compound & space group & system & theory & remark & result & lab value \\
\hline
PtRh5 & P-62m & - & optB88-vdW & - & density of states N(E) averaged over approximately E$_F$ ± 0.2 eV 1.827 states/eV per atom & - \\
SrScNiAs2 & I-4m2 & - & HSE06 & - & theoretical E$_{gap}$ 0.00 eV & - \\
Rh$_2$AuTi$_3$ & P4/mmm & - & r²SCAN & - & magnetic moment 0.30 μ_B/atom & - \\
Ir$_2$Ru$_4$NbTa & I4/mmm & constrained to the TaNbRu$_4$Ni$_2$ lattice & PBEsol & without LO-TO splitting & ω$_{max}$(Γ) 283 cm⁻¹ & - \\
ZrAlN2 & I41/amd & - & PBEsol & without LO-TO splitting & ω$_{max}$(Γ) 635 cm⁻¹ & - \\
WSc$_5$YO$_{12}$ & P1 & - & PBEsol & - & average electronic part of the relative permittivity 5.158; polarization-averaged long-wavelength refractive index 2.271 & - \\
Ga$_3$AuCa$_2$ & Cm & - & MACE-MPA-0 (machine-learned potential) & - & B$_0$ 49 GPa & - \\
Hf2ZnGa & P4/mmm & - & PBEsol & - & B$_0$ 121 GPa & - \\
Rh$_{10}$ScZr & C2/m & - & optPBE-vdW & - & V/N 15.1 A^3/atom & - \\
KCs$_2$Br$_3$ & P$\bar{3}$m1 & - & MS0 & - & conduction-band effective mass 0.41 mₑ & - \\
Zn$_2$SiO$_4$ & I$\bar{4}$2m & under 12 GPa pressure & r²SCAN & - & V/N 11.2 A^3/atom & Zn2SiO4 (R-3) at ambient pressure: volume 12.42 Å³/atom (diffraction) \\
In$_2$Al$_2$N$_2$PAs & Cm & - & optPBE-vdW & - & density of states N(E) averaged over approximately E$_F$ ± 0.4 eV 0.148 states/eV per atom; mixing energy relative to In$_4$N$_2$PAs and Al$_4$N$_2$PAs in the Cm structure 8.060 meV/atom & - \\